Th3Al2 (space group P4/mbm, #127) was studied in PBEsol, where its average volume per atom equals 26.4 Å3/atom.
BaCoOSe (space group Cmcm, #63) was studied in PET-OMat-S (machine-learned potential), where its average volume per atom equals 21.7 Å3/atom.
When LiH2OCl (Cmcm) is measured, the volume is 11.26 Å³/atom (173 K, diffraction). Within PBEsol, LiH2OCl (space group Cmcm, #63) is found to have an average volume per atom of 10.7 Å3/atom.
Co2Cu2InGa (space group P-6m2, #187) was studied in PBE, where its average volume per atom equals 13.5 Å3/atom.
When unstrained SiSe2 (Ibam) is measured, the volume is 28.25 Å³/atom (diffraction). SiSe2 (space group P3121) (-1% biaxial strain in the (0001) plane) was studied in PET-OMat-S+D3(BJ) (machine-learned potential), where its average volume per atom equals 24.1 Å3/atom.
In experiments on unstrained MoN (P63mc), the volume is 10.01 Å³/atom (diffraction). Within PBEsol, NiAs-type MoN (space group P63/mmc) (-2.4% biaxial strain in the (10-10) plane) is found to have an average volume per atom of 9.5 Å3/atom.
Within MACE-MPA-0 (machine-learned potential), In6AlGaS8 (space group Amm2) (+1.2% biaxial strain in the (010) plane) is found to have an average volume per atom of 27.2 Å3/atom.
CoPd3Ge2Si2 (space group Pm, #6) (P = 9 GPa) was studied in LDA, where its average volume per atom equals 13.5 Å3/atom.
Within PET-OMat-S+D3(BJ) (machine-learned potential), YCuSe2 (space group P21/c) (+1.5% biaxial strain in the (100) plane) is found to have an average volume per atom of 20.5 Å3/atom.
Ge2CSe6 (space group C222, #21) was studied in PBEsol, where its average volume per atom equals 29.4 Å3/atom.
Within r²SCAN, Ba2SrTi3O9 (space group P4/mmm, #123) (+1% [001] uniaxial strain) is found to have an average volume per atom of 12.5 Å3/atom.
Within PBE, Sr2ZrSnO6 (space group P4/mbm, #127) is found to have an average volume per atom of 13.9 Å3/atom.
Si2Sb2O (space group I4/mmm, #139) was studied in PBE, where its average volume per atom equals 27.3 Å3/atom.
PtNi3Si4 (space group Pm, #6) (under biaxial strain of +1.5% in the (001) plane) was studied in PBEsol, where its average volume per atom equals 12.8 Å3/atom.
Ba2Fe4P3Br3 (space group Amm2) was studied in PBEsol, where its average volume per atom equals 22.1 Å3/atom.
Within PBE+D3, In2SeS (space group P-6m2, #187) is found to have an average volume per atom of 28.8 Å3/atom.
Al4TeSeS2 (space group P3m1, #156) was studied in LDA, where its average volume per atom equals 23.7 Å3/atom.
InGaNSb (space group P3m1, #156) (under biaxial strain of +0.5% in the (0001) plane) was studied in PET-OMat-S (machine-learned potential), where its average volume per atom equals 22.6 Å3/atom.
In the lab, BaTiO3 (Amm2) shows a volume of 12.85 Å³/atom (diffraction). Within PBEsol, orthorhombic perovskite BTO is found to have an average volume per atom of 12.8 Å3/atom.
MgHg3Ti2Se8 (space group C2, #5) was studied in PBE, where its average volume per atom equals 28.9 Å3/atom.
As measured, CoAs2 (P21/c) has a volume of 15.42 Å³/atom (diffraction). Within optB88-vdW, CoAs2 (space group P21/c) is found to have an average volume per atom of 16.1 Å3/atom.
HgMoNSb (space group P3m1) was studied in PBE, where its average volume per atom equals 29.4 Å3/atom.
Within GFN1-xTB (tight binding), zinc-blende AlP (space group F-43m) is found to have an average volume per atom of 21.5 Å3/atom.
Measurements on unstrained AgBiSe2 (R-3m) find a volume of 24.77 Å³/atom (diffraction). rhombohedral silver bismuth selenide (space group R-3m, #166) (+3.6% [11-20] uniaxial strain) was studied in PBEsol, where its average volume per atom equals 24.0 Å3/atom.
Measurements on Pb2BiVO6 (Pc) at ambient pressure find a volume of 16.36 Å³/atom (diffraction). Pb2BiVO6 (space group P4/mmm) (at 2 GPa) was studied in PET-OMat-S (machine-learned potential) (remark: not the ground state), where its average volume per atom equals 14.5 Å3/atom.
In experiments on GeTe (Fm-3m), the volume is 27.16 Å³/atom (diffraction). alpha-germanium monotelluride (space group R3m, #160) was studied in r²SCAN, where its average volume per atom equals 28.0 Å3/atom.
As measured, SnSe2 (P-3m1) at ambient pressure has a volume of 25.73 Å³/atom (diffraction). Within PBE+D3(BJ), CdI2-type tin(IV) selenide (P = 6 GPa) is found to have an average volume per atom of 22.5 Å3/atom.
Within PBEsol, WMo (space group Ama2, #40) (under biaxial strain of +2.4% in the (010) plane) is found to have an average volume per atom of 16.2 Å3/atom.
Within r²SCAN, Sn4Si4C5Ge3 (space group Pm, #6) (under biaxial strain of -1.5% in the (100) plane) is found to have an average volume per atom of 16.6 Å3/atom.
Within PBE, Li8HfO6 (space group R-3) is found to have an average volume per atom of 9.2 Å3/atom.
As measured, GaAs (F-43m) has a volume of 22.59 Å³/atom (diffraction). gallium(III) arsenide was studied in WC, where its average volume per atom equals 23.1 Å3/atom.
As measured, unstrained NiFe (P4/mmm) has a volume of 11.49 Å³/atom (diffraction). L10 NiFe (space group P4/mmm) (-1.6% uniaxial strain along [001]) was studied in PBE, where its average volume per atom equals 11.3 Å3/atom.